We ran GGA-PBE on a two-dimensional crystal of hexagonal WSeTe [P6₃mc] (3 monolayers) (remark: doubtful) and found that its valence band maximum below the vacuum level is 5.21 eV.
When a (112̄0)-oriented rhombohedral Sn₂SeTe surface [R3̄m] (4.3-Å-thick slab) is calculated with revTPSS, the valence band maximum below the vacuum level is 4.79 eV.
We ran GGA-PBE on a (100)-oriented tetragonal PbSnSe₂ surface [P4/nmm] (8.7-Å-thick slab) and found that its valence band maximum below the vacuum level is 4.46 eV.
When PbS (Fm-3m) is measured, the ionisation energy is 5 eV (photoemission threshold). When the (001) surface plane of galena (PbS) [Fm3̄m] (14.8-Å-thick slab) is calculated with GGA-PBEsol, the valence band maximum below the vacuum level is 4.27 eV.
When a two-dimensional crystal of brucite-type H₂MnO₂ (layer number N = 1) is calculated with rev-vdW-DF2 (remark: not the ground state), the valence band maximum below the vacuum level is 2.14 eV.
We ran HSE on a (100)-oriented orthorhombic PbGeSSe surface [Pmn2₁] (4.1-Å-thick slab) and found that its valence band maximum below the vacuum level is 5.12 eV.
When a sheet of ScInSe3 [P3m1] (1 layer) is calculated with r²SCAN (remark: doubtful), the valence band maximum below the vacuum level is 4.98 eV.
When a (100)-oriented monoclinic Cu₃In₂AlO₆ surface [C2/m] (14.1-Å-thick slab) is calculated with GGA-PBEsol, the valence band maximum below the vacuum level is 5.71 eV.
When a (112̄0)-oriented CuPt-ordered InAlP₂ surface [R3m] (6.0-Å-thick slab) is calculated with GGA-PBEsol, the valence band maximum below the vacuum level is 5.49 eV.
We ran PBE+D3 on the (11-20) surface of InGaMgO4 [R3m] (6.6 Å film) and found that its valence band maximum below the vacuum level is 6.03 eV.
Experimentally, the (110) surface of CdTe (F-43m) has an ionisation energy of 5.8 eV ((110) face). We ran HSE06@PBE on a (110)-oriented zinc-blende CdTe surface [F4̄3m] (13.8-Å-thick slab) and found that its valence band maximum below the vacuum level is 5.64 eV.
When a (10-10) film of InSb (about 12 Å thick, with P for the outermost Sb) is calculated with PBE+D3, the valence band maximum below the vacuum level is 4.90 eV.
We ran vdW-DF-cx on a two-dimensional crystal of trigonal In₂SeS [P3̄m1] (layer number N = 1) (remark: doubtful) and found that its valence band maximum below the vacuum level is 6.38 eV.
When a sheet of MoTe2 is calculated with GGA-PBE, the valence band maximum below the vacuum level is 4.88 eV.
When a two-dimensional crystal of InGa₇Se₅S₃ is calculated with HSE03, the valence band maximum below the vacuum level is 6.34 eV.
When a (010)-oriented monoclinic Pb₆SeS₅ surface [C2/m] (12.8-Å-thick slab) is calculated with GGA-PBE, the valence band maximum below the vacuum level is 4.59 eV.
When the (100) surface of TaNO [C2/m] (18.7 Å film) is calculated with GGA-PBEsol, the valence band maximum below the vacuum level is 6.87 eV.
When the (101) surface plane of argutite (GeO₂) (9.7-Å-thick slab) is calculated with DFT-LDA, the valence band maximum below the vacuum level is 7.49 eV.
When a (112̄0)-oriented rhombohedral In₂GaAl₂P₅ surface [R3m] (4.0-Å-thick slab) is calculated with r2SCAN0+D4, the valence band maximum below the vacuum level is 6.68 eV.
When a (010)-oriented orthorhombic HfSnO₄ surface [Cmmm] (6.8-Å-thick slab) is calculated with GGA-PBEsol, the valence band maximum below the vacuum level is 7.59 eV.
We ran r2SCAN+rVV10 on the (10-10) surface of wurtzite InN [P63mc] (6.1 Å film) and found that its valence band maximum below the vacuum level is 5.31 eV.
We ran PBE0@PBE on a two-dimensional crystal of trigonal MoSeTe [P3̄m1] (2 monolayers) and found that its valence band maximum below the vacuum level is 4.74 eV.
We ran rev-vdW-DF2 on the (100) surface of Sr2ZrSnO6 [P4/mbm] (8.7 Å film) and found that its valence band maximum below the vacuum level is 6.16 eV.
When a neutral Cd vacancy defect in a sheet of Cd₂HgCl₆ (supercell of 27 atoms) is calculated with DFT-LDA, the valence band maximum below the vacuum level is 7.96 eV.
When a (0001)-cut slab of Ga₂O₃ (around 9 angstroms thick, outermost gallium swapped out for yttrium) is calculated with HSE06@PBE, the valence band maximum below the vacuum level is 3.75 eV.
We ran rev-vdW-DF2 on a sheet of BN [Fmm2] (5 layers) and found that its valence band maximum below the vacuum level is 5.86 eV.
When the (11-20) surface of GaAlInP3 [P3m1] (7.9 Å film) is calculated with GGA-PBE, the valence band maximum below the vacuum level is 5.47 eV.
When the (100) surface of Al5P2As3 [I-4m2] (7.9 Å film) is calculated with DFT-LDA, the valence band maximum below the vacuum level is 5.65 eV.
We ran HSE06@PBE on a sheet of B2CSe [R3m] (2 layers) (remark: doubtful) and found that its valence band maximum below the vacuum level is 4.50 eV.
We ran HSE06@PBE on a (112̄0)-oriented trigonal Zn₂AsI surface [P3m1] (8.3-Å-thick slab) and found that its valence band maximum below the vacuum level is 5.66 eV.
We ran HSEsol on a (010)-oriented monoclinic In₂GaAsP₂ surface [Cc] (6.2-Å-thick slab) and found that its valence band maximum below the vacuum level is 5.70 eV.
We ran PBE+D3 on a two-dimensional crystal of hexagonal Ga₂TeSe [P6₃mc] (3 monolayers) (remark: doubtful) and found that its valence band maximum below the vacuum level is 4.50 eV.